Formula	Symmetry	System	Functional	Result	observed
Al2 As1 Bi1	P-4m2, tetragonal	-	DFT (LDA)	Hill shear modulus 30.63 GPa; Hill-averaged Young's modulus 78.02 GPa; elastic tensor component C11 104.7 GPa; elastic tensor component C12 24.69 GPa; elastic tensor component C13 43.17 GPa; elastic tensor component C33 85.40 GPa	-
fcc cobalt	-	-	EAM (force field)	Hill shear modulus 59.92 GPa; Hill-averaged Young's modulus 161.4 GPa; elastic tensor component C11 213.5 GPa; elastic tensor component C12 157.4 GPa; elastic tensor component C44 99.09 GPa; Hill-averaged Poisson ratio 0.347	Young's modulus 199.7 GPa (β (fcc), 298 K), C11 225 GPa (298 K), C12 160 GPa (298 K), C44 92 GPa (298 K), Poisson's ratio 0.337 (β (fcc), 298 K); Co (P63/mmc): shear modulus 75 GPa
Ga1 In2 O6 Sc1	P-6m2, hexagonal	in the unit cell of In₂ScAlO₆	DFT (r2SCAN)	Hill shear modulus 73.28 GPa; Hill-averaged Young's modulus 196.3 GPa; elastic tensor component C11 303.6 GPa; elastic tensor component C12 190.0 GPa; elastic tensor component C13 136.1 GPa	-
S3 Se2 Te1 Zn6	P3m1, trigonal	-	MACE-MPA-0 (machine-learned potential)	Hill shear modulus 25.17 GPa; Hill-averaged Young's modulus 65.79 GPa; elastic tensor component C11 95.37 GPa; elastic tensor component C12 38.07 GPa; elastic tensor component C13 32.98 GPa; elastic tensor component C33 112.8 GPa	-